Computed values

With PBEsol, we obtain for half-Heusler YPtSb (at 1.5 gigapascals) a lattice parameter a of 6.500 Å, a D_calc of 9.812 g/cm3, an average distance from each atom to its closest neighbor of 2.815 Å, a minimum first-shell coordination distance d_min of Y of 2.815 Å, a distance from yttrium to the furthest atom in its first coordination sphere of 2.815 Å and a volumetric strain of -1.294 %. As measured, YPtSb (F-43m) at ambient pressure has a = 6.532 Å (powder).
Calculations on alpha-LiAlO2 (R-3m) (at 1.5 GPa) with PBEsol yield a lattice parameter a of 2.798 Å, a lattice constant c of 14.13 Å, a D_calc of 3.429 g/cm3, an average distance from each atom to its closest neighbor of 1.958 Å, a minimum first-shell coordination distance d_min of O of 1.913 Å and a distance from oxygen to the furthest atom in its first coordination sphere of 2.093 Å. Experimentally, LiAlO2 (α, R-3m) at ambient pressure has a = 2.799, c = 14.18 Å and a density of 3.4 g/cm³ (theoretical density).
With PBEsol, we obtain for ZnAl₂O₄ spinel a lattice parameter a of 8.098 Å, a D_calc of 4.586 g/cm3 and an average distance from each atom to its closest neighbor of 1.923 Å. In experiments on it, a = 8.1 Å (H1_1 (spinel type), diffraction) and the density is 4.6083 g/cm³ (gahnite, spinel, 299 K, X-ray diffraction).
With PBEsol, we obtain for MoPt (Pmma) ((010) plane strained biaxially by +0.75%) a lattice parameter a of 4.487 Å, a b of 2.708 Å, a lattice constant c of 4.949 Å, a D_calc of 16.07 g/cm3, an average distance from each atom to its closest neighbor of 2.708 Å and a minimum first-shell coordination distance d_min of Pt of 2.708 Å. In experiments on MoPt (Pmma), a = 4.475, b = 2.729, c = 4.914 Å (on the paper's own axes). In experiments on unstrained MoPt (phase not stated), the density is 15.7 g/cm³ (approximate).
Calculations on LaIn₃ (Pm3̄m) with PBEsol yield a lattice parameter a of 4.710 Å, a D_calc of 7.681 g/cm3 and an average distance from each atom to its closest neighbor of 3.331 Å. As measured, it has a = 4.732 Å.
With PBEsol, we obtain for cubic Laves phase HfW₂ (-1% [111] uniaxial strain) a lattice parameter a of 7.532 Å, a D_calc of 16.98 g/cm3, an average distance from each atom to its closest neighbor of 2.803 Å, a minimum first-shell coordination distance d_min of Hf of 3.105 Å, a distance from hafnium to the furthest atom in its first coordination sphere of 3.271 Å and a strain averaged over the two transverse directions of 0.309 %. Experimentally, unstrained HfW2 (Fd-3m) has a = 7.599 Å (diffraction). Experimentally, unstrained HfW2 (Fd-3m) has a density of 16.8 g/cm³ (approximate).
With PBEsol, we obtain for rhombohedral Sb ((0001) plane strained biaxially by +1%) a lattice parameter a of 4.363 Å, a lattice constant c of 10.95 Å, a D_calc of 6.720 g/cm3, an average distance from each atom to its closest neighbor of 2.938 Å, a minimum first-shell coordination distance d_min of Sb of 2.938 Å and a distance from antimony to the furthest atom in its first coordination sphere of 2.938 Å. As measured, unstrained Sb (A7, R-3m) has a = 4.308 Å (298 K, hexagonal axes). As measured, unstrained Sb (R-3m) has a density of 6691 kg/m³ (293 K).
With r2SCAN, we obtain for SrGa2 (P6/mmm) a lattice parameter a of 4.317 Å, a lattice constant c of 4.775 Å, a D_calc of 4.892 g/cm3 and an average distance from each atom to its closest neighbor of 2.812 Å. In the lab, SrGa2 (P6/mmm) shows a = 4.345 Å (AlB2 type).
With PBEsol, we obtain for marcasite FeS₂ (Pnnm) a lattice parameter a of 4.370 Å, a b of 5.338 Å, a lattice constant c of 3.347 Å, a D_calc of 5.103 g/cm3, an average distance from each atom to its closest neighbor of 2.195 Å and a minimum first-shell coordination distance d_min of Fe of 2.195 Å. As measured, it has a = 4.445, b = 5.425, c = 3.386 Å (diffraction, on the paper's own axes) and a density of 4.89 g/cm³ (marcasite, specific gravity).
Calculations on Ca2ZnN2 (I4/mmm) with r2SCAN yield a lattice parameter a of 3.578 Å, a lattice constant c of 12.56 Å, a D_calc of 3.586 g/cm3 and an average distance from each atom to its closest neighbor of 2.059 Å. Experimentally, it has a = 3.583, c = 12.658 Å (powder X-ray diffraction).
Calculations on c-BN with PBEsol yield a lattice parameter a of 3.607 Å, a D_calc of 3.512 g/cm3, an average distance from each atom to its closest neighbor of 1.562 Å, a minimum first-shell coordination distance d_min of N of 1.562 Å and a distance from nitrogen to the furthest atom in its first coordination sphere of 1.562 Å. Experiment gives it a = 3.615 Å (zinc blende, high-pressure form) and a density of 3400 kg/m³ (cubic).
With PBEsol, we obtain for CaCN₂ (R3̄m) ((0001) plane strained biaxially by -0.75%) a lattice parameter a of 3.629 Å, a lattice constant c of 14.83 Å, a D_calc of 2.359 g/cm3, an average distance from each atom to its closest neighbor of 1.534 Å, a minimum first-shell coordination distance d_min of C of 1.234 Å and a distance from carbon to the furthest atom in its first coordination sphere of 1.234 Å. Experiment gives unstrained CaCN2 (CsCl2I type, R-3m) a = 3.67, c = 14.85 Å. Experiment gives unstrained CaCN2 (R-3m) a density of 2.292 g/cm³ (293 K).
With PBEsol, we obtain for diamond cubic Si (at 4.5 gigapascals) a lattice parameter a of 5.357 Å, a D_calc of 2.427 g/cm3, an average distance from each atom to its closest neighbor of 2.319 Å, a minimum first-shell coordination distance d_min of Si of 2.319 Å, a distance from silicon to the furthest atom in its first coordination sphere of 2.319 Å and a volumetric strain of -4.277 %. In experiments on Si (Fd-3m) at ambient pressure, a = 5.43 Å (298 K). In experiments on Si (diamond cubic, Fd-3m) at ambient pressure, the density is 2329 kg/m³ (298 K).
Calculations on zincblende AlAs (F4̄3m) (-1% [111] uniaxial strain) with PBEsol yield a lattice parameter a of 5.671 Å, a D_calc of 3.712 g/cm3, an average distance from each atom to its closest neighbor of 2.448 Å, a minimum first-shell coordination distance d_min of Al of 2.448 Å, a distance from aluminum to the furthest atom in its first coordination sphere of 2.458 Å and a strain averaged over the two transverse directions of 0.218 %. When unstrained AlAs (zincblende, F-43m) is measured, a = 5.661 Å (298 K) and the density is 3.76 g/cm³.
Calculations on CaF2-type PtGa₂ (at 2 gigapascals) with PBEsol yield a lattice parameter a of 5.894 Å, a D_calc of 10.85 g/cm3, an average distance from each atom to its closest neighbor of 2.552 Å, a minimum first-shell coordination distance d_min of Ga of 2.552 Å, a distance from gallium to the furthest atom in its first coordination sphere of 2.552 Å and a volumetric strain of -1.443 %. Experiment gives PtGa2 (fluorite, Fm-3m) at ambient pressure a = 5.92 Å (298 K).
With PBEsol, we obtain for AgAlS₂ (P3m1) (-0.75% [0001] uniaxial strain) a lattice parameter a of 3.504 Å, a lattice constant c of 6.706 Å, a D_calc of 4.633 g/cm3, an average distance from each atom to its closest neighbor of 2.395 Å, a minimum first-shell coordination distance d_min of Ag of 2.382 Å and a distance from silver to the furthest atom in its first coordination sphere of 2.637 Å. Experiment gives unstrained AgAlS2 (chalcopyrite, I-42d) a density of 3.94 g/cm³. Experiment gives unstrained AgAlS2 (P3m1) a = 3.5, c = 6.84 Å (diffraction).
With rev-vdW-DF2, we obtain for graphite (C) (P6₃/mmc) ((0001) plane strained biaxially by +1.2%) a lattice parameter a of 2.495 Å, a lattice constant c of 6.593 Å, a D_calc of 2.245 g/cm3, an average distance from each atom to its closest neighbor of 1.440 Å, a minimum first-shell coordination distance d_min of C of 1.440 Å and a distance from carbon to the furthest atom in its first coordination sphere of 1.440 Å. Experimentally, unstrained C (graphite 2H, P63/mmc) has a = 2.46, c = 6.7 Å. Experimentally, unstrained C (lonsdaleite, P63/mmc) has a density of 3.51 g/cm³.
Calculations on rocksalt NaBr (Fm3̄m) (at 0.5 gigapascals) with PBEsol yield a lattice parameter a of 5.873 Å, a D_calc of 3.374 g/cm3, an average distance from each atom to its closest neighbor of 2.936 Å, a minimum first-shell coordination distance d_min of Br of 2.936 Å, a distance from bromine to the furthest atom in its first coordination sphere of 2.936 Å and a volumetric strain of -2.158 %. In the lab, NaBr (Fm-3m) at ambient pressure shows a = 5.97 Å (298 K). In the lab, NaBr (cubic, Fm-3m) at ambient pressure shows a density of 3.2 g/cm³ (298 K).
Calculations on B1 SrTe (at 2 gigapascals) with PBEsol yield a lattice parameter a of 6.504 Å, a D_calc of 5.196 g/cm3, an average distance from each atom to its closest neighbor of 3.252 Å, a minimum first-shell coordination distance d_min of Sr of 3.252 Å, a distance from strontium to the furthest atom in its first coordination sphere of 3.252 Å and a volumetric strain of -4.922 %. Experimentally, SrTe (cF8, Fm-3m) at ambient pressure has a = 6.66 Å. Experimentally, SrTe (rock-salt, Fm-3m) at ambient pressure has a density of 4.83 g/cm³.
With PBEsol, we obtain for hcp Mg (P63/mmc) a lattice parameter a of 3.176 Å, a lattice constant c of 5.144 Å, a D_calc of 1.796 g/cm3, an average distance from each atom to its closest neighbor of 3.159 Å and an avg. distance from Mg to its 12 NNs of 3.167 Å. In the lab, Mg (P63/mmc) shows a = 3.2, c = 5.2 Å and a density of 1.738 g/cm³ (at STP).
With PBEsol, we obtain for MgZnSe₂ (P3m1) ((0001) plane strained biaxially by -1%) a lattice parameter a of 4.045 Å, a lattice constant c of 6.764 Å, a D_calc of 4.291 g/cm3, an average distance from each atom to its closest neighbor of 2.466 Å, a minimum first-shell coordination distance d_min of Zn of 2.439 Å and a distance from zinc to the furthest atom in its first coordination sphere of 2.468 Å.
With PBEsol, we obtain for InN (F-43m) a lattice parameter a of 4.989 Å, a D_calc of 6.891 g/cm3, an average distance from each atom to its closest neighbor of 2.160 Å and an avg. distance from In to its 4 NNs of 2.160 Å. As measured, it has a = 4.98 Å (cubic, 300 K) and a density of 6.97 g/cm³ (cubic, X-ray).
With PBEsol, we obtain for antifluorite Na₂Se a lattice parameter a of 6.762 Å, a D_calc of 2.685 g/cm3, an average distance from each atom to its closest neighbor of 2.928 Å, a minimum first-shell coordination distance d_min of Se of 2.928 Å and a distance from selenium to the furthest atom in its first coordination sphere of 2.928 Å. Experimentally, Na2Se (Fm-3m) has a = 6.809 Å (antifluorite) and a density of 2.625 g/cm³ (C1).
With r2SCAN, we obtain for half-Heusler LiAlSi a lattice parameter a of 5.910 Å, a D_calc of 1.995 g/cm3 and an average distance from each atom to its closest neighbor of 2.559 Å. In the lab, it shows a = 5.922 Å (MgAgAs type).